formula	space group	system	theory	remark	result	measured
palmierite-type O8Sr3V2	-	indium atom occupying a strontium lattice site (10-fold site), 8.33% In-doped	DD-RSH-CAM	-	computed widest band gap in the vicinity of the Fermi level 2.646 eV; computed occupied-unoccupied gap 2.397 eV; cell spin magnetic moment 1 μB; highest spin magnetic moment among all atomic sites 0.302 μB	undoped O8Sr3V2 (R-3m): band gap = 3.45 eV (powder, 295 K, UV-visible diffuse reflectance)
F3Rh	#227	neutral vacant rhodium site, 32 atoms/cell	DFT-HSE06	doubtful	computed widest band gap in the vicinity of the Fermi level 1.058 eV	-
Ca2I6Mn	-	neutral vacant iodine site in a sheet, 36 atoms/cell	HISS	-	computed widest band gap in the vicinity of the Fermi level 2.432 eV; cell spin magnetic moment 19 μB; highest spin magnetic moment among all atomic sites 4.762 μB	-
O6Pb2SbY	#12	scandium atom occupying an yttrium lattice site, 1 in every 4 substituted	DFT-HSE06	-	computed widest band gap in the vicinity of the Fermi level 3.439 eV; computed occupied-unoccupied gap 3.439 eV	-
BGaNP	-	germanium atom occupying a gallium lattice site in a sheet, 1 in every 8 substituted	DFT-HSE06	-	computed widest band gap in the vicinity of the Fermi level 1.973 eV; computed occupied-unoccupied gap 0.000 eV	-
Ca2CdAs2	Cmc21	neutral As vacancy (8-fold site), 30-atom cell	DFT-PBEsol	doubtful: the moment doesn't fit the electron count, so bands are partly filled on this k-mesh	computed widest band gap in the vicinity of the Fermi level 0.684 eV; computed occupied-unoccupied gap 0.000 eV	undoped Ca2CdAs2 (Cmc21): band gap = 1.0 eV (UV/vis absorption)
Ga11In3P15Zn	#1	-	DFT-PBEsol	-	computed widest band gap in the vicinity of the Fermi level 1.450 eV; computed occupied-unoccupied gap 0.000 eV	-
Al3In2N8Sc3	#156	lutetium atom occupying a scandium lattice site (site 2 of 3), 16.7% Lu-doped	DFT-HSE06	-	computed widest band gap in the vicinity of the Fermi level 2.266 eV; computed occupied-unoccupied gap 2.266 eV	-
Ag4CdGe2S7	#9	bismuth atom occupying a germanium lattice site (site 1 of 2), 1 in every 4 substituted	DFT-PBEsol	-	computed widest band gap in the vicinity of the Fermi level 0.697 eV; computed occupied-unoccupied gap 0.000 eV	-
GeS2	I-42d	Te substituting for S, 5% Te	DFT-HSE06	-	computed widest band gap in the vicinity of the Fermi level 2.973 eV; computed occupied-unoccupied gap 2.973 eV	undoped GeS2 (phase not stated): band gap = 3.4 eV
wolframite-type GaO4Ta	-	iridium atom occupying a tantalum lattice site, 1 in every 4 substituted	SOGGA	-	computed widest band gap in the vicinity of the Fermi level 1.642 eV; computed occupied-unoccupied gap 0.000 eV	undoped GaO4Ta (P2/c): band gap = 4.61 eV (powder, diffuse reflectance)
Ag2HfRb2S4	#21	strontium atom occupying a rubidium lattice site, 1 in every 8 substituted	DFT (LDA)	-	computed widest band gap in the vicinity of the Fermi level 1.597 eV; computed occupied-unoccupied gap 0.000 eV	-
Ga3AlN4	R3m	-	DFT (LDA)	-	computed widest band gap in the vicinity of the Fermi level 2.166 eV; computed occupied-unoccupied gap 2.166 eV	Al0.25Ga0.75N (alloy, amorphous): optical gap = 4.1 eV (film, from transmission cutoff near 300 nm, UV-visible transmission)
CsRbCa2Bi2	P4mm	-	DFT-HSE06	-	computed widest band gap in the vicinity of the Fermi level 1.548 eV; computed occupied-unoccupied gap 1.548 eV	-
BrCl3CuFe	#1	neutral iron-on-copper antisite, 24 atoms/cell	DFT-HSE06	doubtful	computed widest band gap in the vicinity of the Fermi level 0.862 eV	-
S2SeTe3Zn6	#8	neutral sulfur self-interstitial, 36 atoms/cell	DD-PBE0+SOC	-	computed widest band gap in the vicinity of the Fermi level 1.714 eV; computed occupied-unoccupied gap 1.714 eV	-
HgI4SnTl2	#12	magnesium atom occupying a thallium lattice site, 25% Mg-doped	r²SCAN+D3(BJ)-ATM	doubtful: the cells may differ in a second way, such as a distortion that only some of them made, so their differences needn't come from the stated change	computed widest band gap in the vicinity of the Fermi level 1.493 eV; computed occupied-unoccupied gap 0.626 eV	-
Ge2N8Si3Zr	#44	neutral zirconium-on-germanium antisite, 28 atoms/cell	DFT-PBEsol	-	computed widest band gap in the vicinity of the Fermi level 1.796 eV; computed occupied-unoccupied gap 1.796 eV	-
Br2Hg	#164	neutral vacant bromine site, 27 atoms/cell	HSE06+D3(BJ)	-	computed widest band gap in the vicinity of the Fermi level 2.346 eV; computed occupied-unoccupied gap 0.000 eV	undoped Br2Hg (Cmc21): band gap = 3.3 eV
beta-CN2Sr	-	-	DFT-HSE06	-	computed widest band gap in the vicinity of the Fermi level 4.393 eV; computed occupied-unoccupied gap 4.393 eV	-
O5SiSr3	#130	rubidium atom occupying a strontium lattice site (6-fold site), 1 in every 12 substituted	DD-RSH-CAM	-	computed widest band gap in the vicinity of the Fermi level 4.177 eV; computed occupied-unoccupied gap 1.299 eV; highest spin magnetic moment among all atomic sites 0.463 μB	-
Ra2CuInO4	P4/mmm	Ga substituting for In, 1 in 4	DFT-r2SCAN	-	computed widest band gap in the vicinity of the Fermi level 1.460 eV; computed occupied-unoccupied gap 1.460 eV	-
MgPb5S2Se4	#2	neutral selenium-on-lead antisite (next to 2 S and 4 Se), 36 atoms/cell	RS-DDH+SOC	-	computed widest band gap in the vicinity of the Fermi level 0.522 eV; computed occupied-unoccupied gap 0.522 eV	-
PdBi2MnO6	R3	-	r²SCAN+rVV10	not the ground state	computed widest band gap in the vicinity of the Fermi level 0.516 eV; computed occupied-unoccupied gap 0.516 eV	-
As3Sr2Zn2	#12	mercury atom occupying a zinc lattice site (site 1 of 2), 1 in every 12 substituted	DFT-HSE06	-	computed widest band gap in the vicinity of the Fermi level 0.645 eV; computed occupied-unoccupied gap 0.645 eV	-
WMoS2Te2	Pm	-	rVV10	-	computed widest band gap in the vicinity of the Fermi level 0.461 eV; computed occupied-unoccupied gap 0.461 eV	-
H3ILiN	#4	-	HSE06+D3(BJ)	-	computed widest band gap in the vicinity of the Fermi level 5.253 eV; computed occupied-unoccupied gap 5.253 eV	-
As2Cs3Li3	#166	-	DD-r²SCANH	-	computed widest band gap in the vicinity of the Fermi level 2.314 eV; computed occupied-unoccupied gap 2.314 eV	-
S2Se	#1	antimony atom occupying a selenium lattice site (site 1 of 2), 1 in every 12 substituted	r²SCAN+D3(BJ)	-	computed widest band gap in the vicinity of the Fermi level 0.814 eV; computed occupied-unoccupied gap 0.814 eV	-
C3N6Y2	#12	tin atom occupying an yttrium lattice site, 1 in every 6 substituted	DFT-HSE06	-	computed widest band gap in the vicinity of the Fermi level 1.861 eV; computed occupied-unoccupied gap 0.000 eV	-
CdMg3O8Zn4	#156	neutral vacant oxygen site (site 6 of 8), 48 atoms/cell	TASK	-	computed widest band gap in the vicinity of the Fermi level 2.275 eV; computed occupied-unoccupied gap 2.275 eV	-
BiS4Tl2Y	#10	zirconium atom occupying a bismuth lattice site, 1 in every 4 substituted	DFT-PBEsol	-	computed widest band gap in the vicinity of the Fermi level 0.695 eV; computed occupied-unoccupied gap 0.000 eV	-